First-principles data

As measured, KBiS2 (R-3m) has a volume of 27.18 Å³/atom (293 K, diffraction). At the r²SCAN level, KBiS$_2$ (No. 12) shows a V/N of 26.7 Å^3/atom.
At the r²SCAN+rVV10 level, Zr2TiC2 (P-3m1) shows a V/N of 14.3 Å^3/atom.
Experimentally, HfTiO4 (orthorhombic, Pbcn) has an optical gap of 3.42 eV (film, as deposited, indirect allowed transition, XPS Hf:Ti 0.48:0.52, optical absorption). At the HSE06 level, HfTiO$_4$ (No. 141) shows a calculated energy gap of 5.30 eV.
According to r²SCAN, a neutral Hg vacancy in Zr5AgHg2 (I4/mmm) has a change in net spin moment caused by a single vacancy of 1.68 μ_B.
According to r²SCAN+rVV10, CsNaCdTe$_2$ (No. 66) has a calculated E$_g$ (direct) of 2.16 eV.
According to HSE06, CaY$_2$Be$_2$P$_4$ON$_{10}$ (No. 35) has a calculated E$_g$ (direct) of 4.63 eV and a calculated SOC-corrected band gap of 4.46 eV.
According to r²SCAN, the (10$\bar{1}$2) face of ThRuAlH$_2$ (No. 194) has an E$_{vac}$ − E$_F$ of 3.81 eV.
According to r²SCAN, pyrochlore Tl$_2$Ge$_2$O$_7$ has a heat of formation of -1.35 eV/atom.